r2SCANh run on ZnInGaSe4 (I-4) finished: calculated E_g (direct) = 2.27 eV, volumetric mass density = 5.24 g/cm³, signed distance to the hull of all other phases (positive above) = 4 meV atom⁻¹
r2SCAN+rVV10 run on BaAu2Se2 (I41/amd) finished: cell volume per atom = 28.9 Å³ per atom
r2SCAN+rVV10 run on IrTe2Cl (Pca21) finished: calculated band gap E_g = 1.40 eV
DFT (r2SCAN) run on Cu2AuSn (Pmmn) finished: net magnetization = 0.00 μB/atom
r2SCAN+U run on Fe2CrO4 (chromium ferrite) (Imma) finished: volumetric mass density = 5.02 g/cm³, signed distance to the hull of all other phases (positive above) = 12 meV atom⁻¹
DFT (r2SCAN) run on Mg2Ni4In3 (R-3m) finished: cell volume per atom = 15.8 Å³ per atom
DFT (r2SCAN) run on BeGeB2O6 (R-3) finished: volumetric mass density = 4.32 g/cm³, cohesive energy E_c = 5.97 eV atom⁻¹
r2SCAN+rVV10 run on TaO2Cl (tantalum dioxide chloride) (Imm2) finished: net magnetization = 0.00 μB/atom
r2SCAN+D4 run on P2H4 (diphosphorus tetrahydride) (P21/c) finished: net magnetization = 0.00 μB/atom
r2SCAN+rVV10 run on CaZrF6 (calcium zirconium hexafluoride) (P21/m) finished: reaction energy for hydrolysis to HF = 0.85 eV per H₂O
r2SCAN+rVV10 run on PtYCl7 (R3) finished: volumetric mass density = 3.63 g/cm³, signed distance to the hull of all other phases (positive above) = 41 meV atom⁻¹, cohesive energy E_c = 3.70 eV atom⁻¹
r2SCAN+U run on Mo2KRbF6 (I422) finished: highest magnetic moment on any atom = 2.22 μ_B, magnetic polarization J = 0.00 T, lowest energy among non-FM spin configurations, referenced to FM = -17.2 meV per magnetic atom
r2SCAN+rVV10 fit to orders, mean field run on CoKBr3 (R-3c) finished: Néel temperature in the mean-field approximation from a fit to the energies of magnetic configurations = 442 K
DFT (r2SCAN) run on rock-salt rubidium bromide (Fm-3m) finished: net magnetization = 0.00 μB/atom
hybrid DFT (HSE06) run on α-plumbous fluoride (Pnma) finished: cell volume per atom = 16.6 Å³ per atom [experiment: volume = 15.91 Å³/atom (diffraction)]
DFT (r2SCAN) run on Rh4Co2Mn3Ge3 (P-3m1) finished: highest magnetic moment on any atom = 3.67 μ_B, magnetic polarization J = 1.12 T, spin polarization ratio at the Fermi energy (absolute value) = 77 %, lowest energy among non-FM spin configurations, referenced to FM = 56 meV per magnetic atom
HSEsol run on PdHgCs2Br6 (I4/mmm) finished: net magnetization = 0.00 μB/atom
DFT (r2SCAN) run on Ce2SbH3 (P-3m1) finished: formation energy from the elements = -0.87 eV atom⁻¹
hybrid DFT (HSE06) run on Ta2BaRbS6 (P-3m1) finished: calculated band gap E_g = 0.11 eV
DFT (r2SCAN) run on GdGaMoO6 (P21) finished: cell volume per atom = 12.1 Å³ per atom
DFT (PBE) run on GaBe2CuS4 (Pmn21) finished: formation energy from the elements = -0.80 eV atom⁻¹
DFT (PBE) run on CrCa2SrO5 (I4/mcm) finished: net magnetization = 0.00 μB/atom
r2SCAN+U run on Co2Sc3F15 (Pm) finished: formation energy from the elements = -3.39 eV atom⁻¹
hybrid DFT (HSE06) run on In2Po2Te (Imm2) finished: calculated band gap E_g = 0.49 eV
r2SCAN+rVV10 run on Na4AsI (I41/amd) finished: cell volume per atom = 30.3 Å³ per atom
DFT (PBE) run on CaHfN2 (R-3m) finished: volumetric mass density = 7.77 g/cm³, signed distance to the hull of all other phases (positive above) = -219 meV atom⁻¹, cohesive energy E_c = 6.27 eV atom⁻¹
DFT (r2SCAN) run on WV2 (P-3m1) finished: formation energy from the elements = -0.06 eV atom⁻¹
the RPA on formation and cohesion (on PBEsol's orbitals) run on BaAl2Te4 (Ama2) finished: formation energy in the random phase approximation = -1.08 eV atom⁻¹, E_coh (RPA) = 3.47 eV atom⁻¹
r2SCAN+rVV10 run on SnGe4Te5 (P1) finished: volumetric mass density = 6.15 g/cm³, cohesive energy E_c = 3.30 eV atom⁻¹
hybrid DFT (HSE06) run on AgBiS2 (silver bismuth sulphide) (Fd-3m) finished: formation energy from the elements = -0.26 eV atom⁻¹ [experiment: AgBiS2 (phase not stated): formation enthalpy = -118.6 kJ/mol (298 K, EMF)]
DFT (r2SCAN) run on BeOs2V4Si (C2) finished: formation energy from the elements = -0.45 eV atom⁻¹
r2SCAN+rVV10 run on Sr3Mg3P4 (Cmc21) finished: cell volume per atom = 24.9 Å³ per atom